{"compound": "LaPt2Si", "space_group": "R-3m", "method": "PET-OMat-S (machine-learned potential)", "remark": "without LO-TO splitting", "highest optical phonon frequency at Γ [cm⁻¹]": 300}
{"compound": "β-InSe", "method": "PET-MAD-S 1.6+D3(BJ) (machine-learned potential)", "remark": "without LO-TO splitting", "highest optical phonon frequency at Γ [cm⁻¹]": 234, "experiment": "highest zone-centre phonon = 227 cm⁻¹ (micro-Raman at room temperature)"}
{"compound": "hexagonal close-packed Zr", "method": "ADP (force field)", "remark": "without LO-TO splitting", "highest optical phonon frequency at Γ [cm⁻¹]": 181}
{"compound": "BaSn2O3", "space_group": "P4/nmm", "method": "DFT-LDA", "remark": "without LO-TO splitting", "highest optical phonon frequency at Γ [cm⁻¹]": 451}